1. inverse Heusler Mn2CoGe [F-43m], +0.5% uniaxial strain along [001]: DFT-LDA mean density of states in a window of roughly ±0.2 eV centred on EF 0.853 states/eV per atom, mean Fermi speed 1.263 10⁵ m/s, DOS spin polarization near EF 92.64 %, largest single-site spin moment (m_max) 2.467 μ_B, total energy per atom referenced to zero strain 0.107 meV per atom, uniaxial stress (tension positive) 0.639 GPa
2. BaTiO2Te [I4mm], on the lattice of PbTiO2Te: DFT (PBEsol) mean density of states in a window of roughly ±0.2 eV centred on EF 0.266 states/eV per atom
3. RuCu3 [C2/m], on the lattice of CoCu3: DFT (PBEsol) mean density of states in a window of roughly ±0.2 eV centred on EF 0.514 states/eV per atom, mean Fermi speed 4.141 10⁵ m/s
4. kappa-Fe3AlC [Pm-3m]: DFT (PBEsol) mean density of states in a window of roughly ±0.2 eV centred on EF 1.016 states/eV per atom, DOS spin polarization near EF -47.43 %, arithmetic mean of the Voigt and Reuss shear moduli 109.9 GPa, Young's modulus (Voigt–Reuss–Hill average) 271.3 GPa, elastic stiffness c11 437.4 GPa, elastic stiffness c12 37.06 GPa
5. CdCrS2 [R3m]: DFT (PBEsol) mean density of states in a window of roughly ±0.2 eV centred on EF 0.520 states/eV per atom, mean Fermi speed 2.768 10⁵ m/s, DOS spin polarization near EF 100 %, largest single-site spin moment (m_max) 3.511 μ_B
6. half-Heusler MgNiBi: r2SCAN meta-GGA mean density of states in a window of roughly ±0.2 eV centred on EF 0.475 states/eV per atom, mean Fermi speed 6.923 10⁵ m/s
7. NbW [Pm-3m]: r2SCAN meta-GGA mean density of states in a window of roughly ±0.2 eV centred on EF 0.614 states/eV per atom, mean Fermi speed 7.837 10⁵ m/s, arithmetic mean of the Voigt and Reuss shear moduli 72.06 GPa, Young's modulus (Voigt–Reuss–Hill average) 196.8 GPa, elastic stiffness c11 380.6 GPa, elastic stiffness c12 174.5 GPa
8. Ta2O4Se [C2/m], at 6 GPa: DFT (PBEsol) mean density of states in a window of roughly ±0.2 eV centred on EF 0.214 states/eV per atom
9. Hf2Ti3N5 [Immm], -1.5% biaxial strain in the (010) plane: DFT (PBEsol) mean density of states in a window of roughly ±0.2 eV centred on EF 0.350 states/eV per atom, total energy per atom referenced to zero strain 10.61 meV per atom, average of the two in-plane principal stresses (tension taken as positive) -11.34 GPa
10. Co5AgNi4 [P3m1]: r²SCAN+rVV10 mean density of states in a window of roughly ±0.2 eV centred on EF 0.890 states/eV per atom, DOS spin polarization near EF -70.16 %, largest single-site spin moment (m_max) 1.960 μ_B
11. Mn2HgCd [Fm-3m], +2.4% uniaxial strain along [111]: RPBE mean density of states in a window of roughly ±0.2 eV centred on EF 0.557 states/eV per atom, mean Fermi speed 4.288 10⁵ m/s, largest single-site spin moment (m_max) 3.726 μ_B
12. 2H-TaS2 [P6_3/mmc], at 3 GPa: PBE+D3(BJ) mean density of states in a window of roughly ±0.2 eV centred on EF 0.751 states/eV per atom
13. ZrTi2N3 [I4/mmm], -1% biaxial strain in the (001) plane: r2SCAN meta-GGA mean density of states in a window of roughly ±0.2 eV centred on EF 0.369 states/eV per atom, total energy per atom referenced to zero strain 4.347 meV per atom, average of the two in-plane principal stresses (tension taken as positive) -6.890 GPa
14. Fe2PtNi5 [Pmmm], -3.6% biaxial strain in the (100) plane, other dimensions held: DFT (PBEsol) mean density of states in a window of roughly ±0.2 eV centred on EF 0.817 states/eV per atom, DOS spin polarization near EF -57.27 %, largest single-site spin moment (m_max) 2.806 μ_B, average of the two in-plane principal stresses (tension taken as positive) -22.43 GPa
15. ZnB2CSi [Pmn21], at 1.5 GPa: DFT (PBE) mean density of states in a window of roughly ±0.2 eV centred on EF 0.187 states/eV per atom
16. WSe3 [Cmcm]: DFT (PBEsol) mean density of states in a window of roughly ±0.2 eV centred on EF 0.488 states/eV per atom
17. Ca3In [Fm-3m]: r2SCAN meta-GGA mean density of states in a window of roughly ±0.2 eV centred on EF 0.668 states/eV per atom, mean Fermi speed 4.186 10⁵ m/s
18. Sn2CGe [R3m], -1.5% biaxial strain in the (10-10) plane, other dimensions held: DFT (PBE) mean density of states in a window of roughly ±0.2 eV centred on EF 0.182 states/eV per atom, mean Fermi speed 4.303 10⁵ m/s, total energy per atom referenced to zero strain 5.359 meV per atom, average of the two in-plane principal stresses (tension taken as positive) -2.544 GPa
19. Ti2SiGe3 [C2], +0.5% uniaxial strain along [001]: DFT (PBE) mean density of states in a window of roughly ±0.2 eV centred on EF 0.373 states/eV per atom, total energy per atom referenced to zero strain 0.223 meV per atom, uniaxial stress (tension positive) 1.222 GPa
20. Nd2CuO4 [I4/mmm], +0.75% uniaxial strain along [001]: DFT-LDA mean density of states in a window of roughly ±0.2 eV centred on EF 2.684 states/eV per atom, DOS spin polarization near EF 97.28 %, largest single-site spin moment (m_max) 2.708 μ_B, total energy per atom referenced to zero strain 0.404 meV per atom, uniaxial stress (tension positive) 1.668 GPa [experiment: Nd2CuO4 (I4/mmm): ordered moment 1.3 μB (for Nd, roughly, at 0.4 K, by neutron scattering, on a single crystal)]
21. AgAl [P-6m2]: SCAN mean density of states in a window of roughly ±0.2 eV centred on EF 0.237 states/eV per atom, mean Fermi speed 9.948 10⁵ m/s
22. VNb2CN2 [P3m1], on the lattice of VW2CN2: DFT (PBEsol) mean density of states in a window of roughly ±0.2 eV centred on EF 0.454 states/eV per atom, direction-averaged Drude plasma frequency 3.625 eV, ab-plane unscreened plasma frequency 4.163 eV, Drude plasma energy ħω_p along the c axis 2.182 eV, bulk resistivity × MFP, directional mean 13.21 10⁻¹⁶ Ω m², ρλ perpendicular to the c-axis 10.39 10⁻¹⁶ Ω m²
23. Zr5C2N3 [R-3m], +1.2% biaxial strain in the (0001) plane: DFT (PBEsol) mean density of states in a window of roughly ±0.2 eV centred on EF 0.248 states/eV per atom, total energy per atom referenced to zero strain 5.538 meV per atom, average of the two in-plane principal stresses (tension taken as positive) 6.035 GPa
24. ZrTaSnSe6 [P3m1]: DFT-LDA mean density of states in a window of roughly ±0.2 eV centred on EF 0.306 states/eV per atom